{"formula": "SnWO5 (tin tungsten oxide)", "sg": "No. 6", "case": "+2.25% biaxial strain parallel to (010), zero out-of-plane strain", "xc": "r²SCAN", "mean in-plane stress, positive in tension [GPa]": 6.582}
{"formula": "wurtzite ZnSe", "sg": "P63mc", "xc": "PBE+D4", "energy relative to the zinc blende structure [meV/atom]": 5.09}
{"formula": "Ni-Cu-Sn compound Ni3Cu3Sn2", "sg": "No. 166", "case": "at 5 gigapascals", "xc": "PBE", "volume [Å³/atom]": 13}
{"formula": "Ru-Ag compound Ru3Ag", "sg": "No. 71", "xc": "PET-MAD-S 1.6 (machine-learned potential)", "volume [Å³/atom]": 15}
{"formula": "LiMnSeTe", "sg": "No. 8", "case": "+3% [100] uniaxial strain", "xc": "PBEsol", "lattice constant a [Å]": 7.998, "lattice constant b [Å]": 3.291, "lattice constant c [Å]": 8.088, "density [g/cm³]": 4.596, "mean distance to the nearest neighbour [Å]": 2.513, "shortest distance from Se to its first shell of neighbours [Å]": 2.446}
{"formula": "NbWSe4 (niobium tungsten selenide)", "sg": "No. 164", "xc": "r²SCAN+D3(BJ)", "energy of formation [eV/atom]": -0.8}
{"formula": "Mn-Fe-Co compound MnFe4Co2", "sg": "No. 42", "case": "(001) in-plane biaxial strain of +1.6%", "xc": "LDA", "density of states within about 0.2 eV of the Fermi level [states/eV per atom]": 1.127, "spin polarisation near the Fermi level [%]": -10.86, "largest spin moment on one atom [μB]": 2.614}
{"formula": "PbSi4C5", "sg": "R3m", "case": "-3.6% biaxial strain in the (0001) plane, other dimensions held", "xc": "PBE", "remark": "without LO-TO splitting", "top optical phonon [cm-1]": 960}
{"formula": "diamond-cubic Ge", "lab value": "highest zone-centre phonon 301 cm⁻¹ (Raman spectroscopy)", "xc": "GFN1-xTB (tight binding)", "remark": "without LO-TO splitting", "top optical phonon [cm-1]": 228}
{"formula": "Ge2Sc2Te5", "sg": "No. 164", "xc": "rVV10", "volume [Å³/atom]": 30}
{"formula": "SnReS2Te2", "sg": "No. 187", "xc": "rev-vdW-DF2", "net moment [μB/atom]": 0.0}
{"formula": "wurtzite CrSe", "xc": "HSE06", "net moment [μB/atom]": 2.0}
{"formula": "SrSi2", "sg": "P4132", "lab value": "a = 6.535 Å (diffraction), density 3.45 g/cm³ (cubic, about 1.5 wt% Ca impurity, X-ray density)", "xc": "PBEsol", "lattice constant a [Å]": 6.498, "density [g/cm³]": 3.482, "mean distance to the nearest neighbour [Å]": 2.664, "shortest distance from Si to its first shell of neighbours [Å]": 2.380, "longest distance from Si to its first shell of neighbours [Å]": 2.380}
{"formula": "Ti3AlB (titanium aluminum boride)", "sg": "No. 221", "case": "using the Ti3AlC cell parameters", "xc": "PBE", "mean distance to the nearest neighbour [Å]": 2.263, "mean distance from the B site to its 6 nearest neighbours [Å]": 2.090}
{"formula": "Sc-Ag-Mg compound ScAg2Mg", "sg": "No. 225", "xc": "revPBE", "calculated band gap [eV]": 0.0}
{"formula": "V2S3O10", "sg": "No. 15", "xc": "r²SCAN", "largest spin moment on one atom [μB]": 1.880}